{"formula": "KAuCl2", "sg": "C2/m", "xc": "PET-OMAD-S (machine-learned potential)", "volume [Å³ per atom]": 37}
{"formula": "Sr2RhAuN", "sg": "P4/mmm, No. 123", "xc": "r2SCAN+SOC", "volume [Å³ per atom]": 22}
{"formula": "MgZn2Be3As3H3", "sg": "R3, No. 146", "xc": "SOGGA", "volume [Å³ per atom]": 12}
{"formula": "wurtzite indium(III) arsenide", "sg": "P63mc, No. 186", "xc": "LDA", "volume [Å³ per atom]": 27, "observed": "InAs (F-43m): volume = 27.79 Å³/atom (diffraction)"}
{"formula": "LaCo2Ge2", "sg": "I4/mmm, No. 139", "xc": "r2SCAN+SOC", "volume [Å³ per atom]": 17}
{"formula": "PtP2O2", "sg": "R-3m, No. 166", "case": "under an applied pressure of 3 GPa", "xc": "r2SCAN+rVV10", "volume [Å³ per atom]": 15}
{"formula": "RuGe", "sg": "R-3m", "xc": "PBEsol", "volume [Å³ per atom]": 16}
{"formula": "AgNCO", "sg": "Cmcm, No. 63", "case": "-0.8% biaxial strain parallel to (010)", "xc": "LDA", "remark": "doubtful: it relaxed to a cell whose proportions differ from the given one's by over 8%", "volume [Å³ per atom]": 14}
{"formula": "ordered HgS0.5Se0.5", "sg": "P-4m2, No. 115", "xc": "r2SCAN", "volume [Å³ per atom]": 28}
{"formula": "Hf2VMoGa2", "sg": "P-4m2, No. 115", "xc": "r2SCAN+D3(BJ)", "volume [Å³ per atom]": 17}
{"formula": "KGaS3", "sg": "Cmc21, No. 36", "xc": "BEEF-vdW", "volume [Å³ per atom]": 28}
{"formula": "wurtzite BAs", "sg": "P63mc", "xc": "r2SCAN", "volume [Å³ per atom]": 14, "observed": "BAs (F-43m): volume = 13.63 Å³/atom (diffraction)"}
{"formula": "SrO2 (strontium peroxide)", "sg": "C2/c, No. 15", "case": "-0.75% biaxial strain parallel to (001)", "xc": "PBEsol", "volume [Å³ per atom]": 15, "observed": "unstrained SrO2 (I4/mmm): volume = 13.76 Å³/atom (diffraction)"}
{"formula": "ordered Mg0.75Zn0.25Te", "sg": "P-43m, No. 215", "case": "+1.5% biaxial strain parallel to (111)", "xc": "PET-OMAD-S (machine-learned potential)", "volume [Å³ per atom]": 33}
{"formula": "L12 Pt3In", "sg": "Pm-3m, No. 221", "xc": "PET-OMat-S (machine-learned potential)", "volume [Å³ per atom]": 17, "observed": "volume = 15.86 Å³/atom (diffraction)"}
{"formula": "In4GaAs5", "sg": "Imm2", "xc": "OFR2", "volume [Å³ per atom]": 27}
{"formula": "Cr8N", "sg": "Fm-3m, No. 225", "xc": "HSE06", "volume [Å³ per atom]": 11}
{"formula": "Ca4La3YZn4", "sg": "Cm", "xc": "r2SCAN+SOC", "volume [Å³ per atom]": 30}
{"formula": "anti-ReO3 cuprous nitride", "case": "+2.4% biaxial strain parallel to (110)", "xc": "MACE-MPA-0 (machine-learned potential)", "volume [Å³ per atom]": 14, "observed": "unstrained Cu3N (Pm-3m): volume = 13.87 Å³/atom (diffraction)"}
{"formula": "MnCo4Cd2In", "sg": "Pmmm", "xc": "PBEsol", "volume [Å³ per atom]": 14}
{"formula": "Rb2InBiBr4Cl2", "sg": "P1, No. 1", "xc": "CAM-B3LYP", "volume [Å³ per atom]": 41}
{"formula": "BeHg3S2Se2", "sg": "Fmm2, No. 42", "xc": "SevenNet-0+D3(BJ) (machine-learned potential)", "volume [Å³ per atom]": 24}
{"formula": "Cs3NbO4", "sg": "Imm2, No. 44", "xc": "WC", "volume [Å³ per atom]": 25}
{"formula": "CuSbS", "sg": "Pmn21, No. 31", "xc": "HSE06", "volume [Å³ per atom]": 20}